Within HSE06@PBE, neutral gallium on the indium site (Ga$_{In}$) (site 2 of 2) in rhombohedral ordered InAl$_{0.5}$Ga$_{0.5}$S$_{3}$ (R3, no. 146) (30 atoms/cell) is found to have a computed widest gap in the density of states around E$_{F}$ of 1.449 eV and a computed HOMO-LUMO energy gap ΔE$_{HL}$ of 1.449 eV. Within HSEsol, Ga substituting for Al in CuAlTe2 (I-42d) (1 in 8) is found to have a computed widest gap in the density of states around E$_{F}$ of 1.701 eV and a computed HOMO-LUMO energy gap ΔE$_{HL}$ of 1.701 eV. In experiments on undoped CuAlTe2 (I-42d), the band gap is 2.06 eV. trigonal ordered MoS$_{0.5}$Se$_{1.5}$ (P3m1, no. 156) was studied in HSE, where its computed widest gap in the density of states around E$_{F}$ equals 1.183 eV and its computed HOMO-LUMO energy gap ΔE$_{HL}$ equals 1.183 eV. S substituting for Br in rock-salt LiBr (Fm-3m) (1 in 16) was studied in AM05, where its computed widest gap in the density of states around E$_{F}$ equals 4.671 eV and its computed HOMO-LUMO energy gap ΔE$_{HL}$ equals 0.000 eV. Measurements on undoped LiBr (Fm-3m) find an optical gap of 7.2 eV (lowest absorption peak). A neutral aluminum vacancy (V$_{Al}$) (site 5 of 5) in monoclinic InAl$_{5}$N$_{6}$ (Cm, no. 8) (36 atoms/cell) was studied in GGA-PBE, where its computed widest gap in the density of states around E$_{F}$ equals 1.851 eV and its computed HOMO-LUMO energy gap ΔE$_{HL}$ equals 0.000 eV. A neutral titanium vacancy (V$_{Ti}$) (site 1 of 2) in tetragonal ordered TiPtGe$_{0.5}$Si$_{0.5}$ (P-4m2, no. 115) (-0.75% biaxial strain in the (001) plane, 48-atom supercell) was studied in HSE, where its computed widest gap in the density of states around E$_{F}$ equals 0.540 eV, its computed HOMO-LUMO energy gap ΔE$_{HL}$ equals 0.000 eV and its maximum site-projected spin moment equals 0.131 μ_B. Substitutional gold on the magnesium site (Au$_{Mg}$) (site 2 of 2) in orthorhombic MgTiGeO$_{5}$ (Amm2, no. 38) (1 of 6 replaced) was studied in PBE0 (remark: doubtful), where its computed widest gap in the density of states around E$_{F}$ equals 2.624 eV. Substitutional sulfur on the selenium site (S$_{Se}$) in wurtzite CdSe (P6$_{3}$mc, no. 186) (1 of 18 replaced) was studied in PBE0@PBE, where its computed widest gap in the density of states around E$_{F}$ equals 2.336 eV and its computed HOMO-LUMO energy gap ΔE$_{HL}$ equals 2.336 eV. Experimentally, undoped CdSe (P63mc) has a band gap of 1.7 eV (300 K). trigonal ordered AlAs$_{0.5}$Sb$_{0.5}$ (P3m1, no. 156) was studied in HSE, where its computed widest gap in the density of states around E$_{F}$ equals 1.127 eV and its computed HOMO-LUMO energy gap ΔE$_{HL}$ equals 1.127 eV. Within r²SCAN, substitutional germanium on the aluminum site (Ge$_{Al}$) in orthorhombic AlB$_{2}$P$_{3}$ (Cmc2$_{1}$, no. 36) (1 of 12 replaced) is found to have a computed widest gap in the density of states around E$_{F}$ of 1.052 eV and a computed HOMO-LUMO energy gap ΔE$_{HL}$ of 0.000 eV. Substitutional copper on the magnesium site (Cu$_{Mg}$) (site 2 of 2) in monoclinic ordered Mg$_{0.8}$Zn$_{0.2}$O (C2/m, no. 12) (1 of 20 replaced) was studied in r²SCAN, where its computed widest gap in the density of states around E$_{F}$ equals 2.129 eV and its computed HOMO-LUMO energy gap ΔE$_{HL}$ equals 0.834 eV. Within HSE06@PBE, substitutional tellurium on the sulfur site (Te$_{S}$) (next to 3 W) in trigonal ordered W$_{0.5}$Mo$_{0.5}$SSe (P3m1, no. 156) (1 of 8 replaced) is found to have a computed widest gap in the density of states around E$_{F}$ of 1.164 eV and a computed HOMO-LUMO energy gap ΔE$_{HL}$ of 1.164 eV. In the lab, W0.5Mo0.5SSe (alloy, P63/mmc) shows an optical gap of 1.74 eV (nanostructure, UV-Vis absorbance). Ga5InN6 (P3m1) was studied in PBE+D3, where its computed widest gap in the density of states around E$_{F}$ equals 0.853 eV and its computed HOMO-LUMO energy gap ΔE$_{HL}$ equals 0.853 eV. A 2D form of GeSe was studied in GGA-PBE, where its computed widest gap in the density of states around E$_{F}$ equals 1.134 eV and its computed HOMO-LUMO energy gap ΔE$_{HL}$ equals 1.134 eV. Within HSE06@PBE, a neutral O vacancy in ZrGeO4 (I41/a) (24-atom cell) is found to have a computed widest gap in the density of states around E$_{F}$ of 3.889 eV and a computed HOMO-LUMO energy gap ΔE$_{HL}$ of 3.889 eV. Within PBEsol0, monoclinic ordered Al$_{1.5}$Ga$_{0.5}$O$_{3}$ (Cm, no. 8) is found to have a computed widest gap in the density of states around E$_{F}$ of 6.146 eV and a computed HOMO-LUMO energy gap ΔE$_{HL}$ of 6.146 eV. In the lab, Al1.5Ga0.5O3 (alloy, R-3c) shows a band gap of 7.88 eV (film, XPS energy-loss onset). Substitutional magnesium on the chromium site (Mg$_{Cr}$) in rhombohedral NaCrSe$_{2}$ (R-3m, no. 166) (dopant: Mg, 25%) was studied in r²SCAN (remark: doubtful: the moment doesn't fit the electron count, so bands are partly filled on this k-mesh), where its computed widest gap in the density of states around E$_{F}$ equals 0.895 eV and its computed HOMO-LUMO energy gap ΔE$_{HL}$ equals 0.000 eV. A neutral aluminum vacancy (V$_{Al}$) (site 2 of 3) in trigonal ordered In$_{0.25}$Al$_{0.75}$N (P3m1, no. 156) (32 atoms/cell) was studied in HSE, where its computed widest gap in the density of states around E$_{F}$ equals 0.664 eV, its computed HOMO-LUMO energy gap ΔE$_{HL}$ equals 0.518 eV, its total spin magnetic moment of the cell equals 3 μ_B and its maximum site-projected spin moment equals 0.562 μ_B. Neutral scandium on the barium site (Sc$_{Ba}$) in tetragonal Ba$_{2}$ScTaO$_{6}$ (P4/mmm, no. 123) (30 atoms/cell) was studied in GGA-PBEsol, where its computed widest gap in the density of states around E$_{F}$ equals 2.179 eV and its computed HOMO-LUMO energy gap ΔE$_{HL}$ equals 0.000 eV. Experimentally, undoped Ba2ScTaO6 (Fm-3m) has a band gap of 4.66 eV (powder, diffuse reflectance). A neutral La-on-Bi antisite in LaBiAl2O6 (I-42m) (40-atom cell) was studied in GGA-PBEsol, where its computed widest gap in the density of states around E$_{F}$ equals 3.272 eV and its computed HOMO-LUMO energy gap ΔE$_{HL}$ equals 3.272 eV. Within revTPSS, orthorhombic ordered Sn$_{0.5}$Si$_{0.5}$O$_{2}$ (C222$_{1}$, no. 20) is found to have a computed widest gap in the density of states around E$_{F}$ of 3.352 eV and a computed HOMO-LUMO energy gap ΔE$_{HL}$ of 3.352 eV. monoclinic ordered Hf$_{0.5}$Ti$_{0.5}$O$_{2}$ (Pc, no. 7) was studied in LAK, where its computed widest gap in the density of states around E$_{F}$ equals 3.739 eV and its computed HOMO-LUMO energy gap ΔE$_{HL}$ equals 3.739 eV. Measurements on Hf0.5Ti0.5O2 (orthorhombic, Pbcn) find an optical gap of 3.42 eV (film, as deposited, indirect allowed transition, XPS Hf:Ti 0.48:0.52, optical absorption). Within AM05, a neutral magnesium vacancy (V$_{Mg}$) in tetragonal NaMgAs (P4/nmm, no. 129) (48 atoms/cell) is found to have a computed widest gap in the density of states around E$_{F}$ of 1.034 eV and a computed HOMO-LUMO energy gap ΔE$_{HL}$ of 0.000 eV. Substitutional gallium on the titanium site (Ga$_{Ti}$) in cubic TiSiO$_{4}$ (F-43m, no. 216) (1 of 4 replaced) was studied in GGA-PBEsol, where its computed widest gap in the density of states around E$_{F}$ equals 3.948 eV and its computed HOMO-LUMO energy gap ΔE$_{HL}$ equals 0.000 eV. Within DFT-LDA, a neutral Ga-on-Al antisite (site 3 of 3) in GaAlN2 (Cm) (48-atom cell) is found to have a computed widest gap in the density of states around E$_{F}$ of 2.831 eV and a computed HOMO-LUMO energy gap ΔE$_{HL}$ of 2.831 eV. Within HSE06@PBE, neutral magnesium on the zinc site (Mg$_{Zn}$) in orthorhombic ordered Mg$_{0.5}$Zn$_{0.5}$F$_{2}$ (Cmmm, no. 65) (24 atoms/cell) is found to have a computed widest gap in the density of states around E$_{F}$ of 7.918 eV and a computed HOMO-LUMO energy gap ΔE$_{HL}$ of 7.918 eV. Within r²SCAN, Zr substituting for Sc in ScGaAlInO6 (R3) (1 in 4) is found to have a computed widest gap in the density of states around E$_{F}$ of 3.678 eV and a computed HOMO-LUMO energy gap ΔE$_{HL}$ of 0.000 eV. Within HSE06@PBE, a neutral Hf-on-Sn antisite in HfSnS4 (Imma) (24-atom cell) is found to have a computed widest gap in the density of states around E$_{F}$ of 1.014 eV and a computed HOMO-LUMO energy gap ΔE$_{HL}$ of 1.014 eV. Cd substituting for Ga in GaAs (I-4m2) (under -3% of biaxial strain in the (001) plane, 1 in 16) was studied in PBE+D3, where its computed widest gap in the density of states around E$_{F}$ equals 0.372 eV and its computed HOMO-LUMO energy gap ΔE$_{HL}$ equals 0.000 eV. Experiment gives undoped GaAs (cubic, F-43m) a band gap of 1.42 eV (direct). Within GGA-PBEsol, neutral zinc on the indium site (Zn$_{In}$) in orthorhombic InGaZnO$_{4}$ (Imma, no. 74) (28 atoms/cell) is found to have a computed widest gap in the density of states around E$_{F}$ of 1.378 eV and a computed HOMO-LUMO energy gap ΔE$_{HL}$ of 0.000 eV. In the lab, undoped InGaZnO4 (R-3m) shows a band gap of 3.5 eV (single crystal). Within HSE, orthorhombic Si (Cmcm, no. 63) (ε$_{biaxial}$ = +1%, strain plane (11-20)) is found to have a computed widest gap in the density of states around E$_{F}$ of 1.091 eV and a computed HOMO-LUMO energy gap ΔE$_{HL}$ of 1.091 eV. When unstrained Si (diamond structure, Fd-3m) is measured, the band gap is 1.12 eV. Substitutional strontium on the cesium site (Sr$_{Cs}$) in cubic Cs$_{2}$SeBr$_{6}$ (Fm-3m, no. 225) (1 of 8 replaced) was studied in GGA-PBEsol (remark: doubtful), where its computed widest gap in the density of states around E$_{F}$ equals 1.379 eV.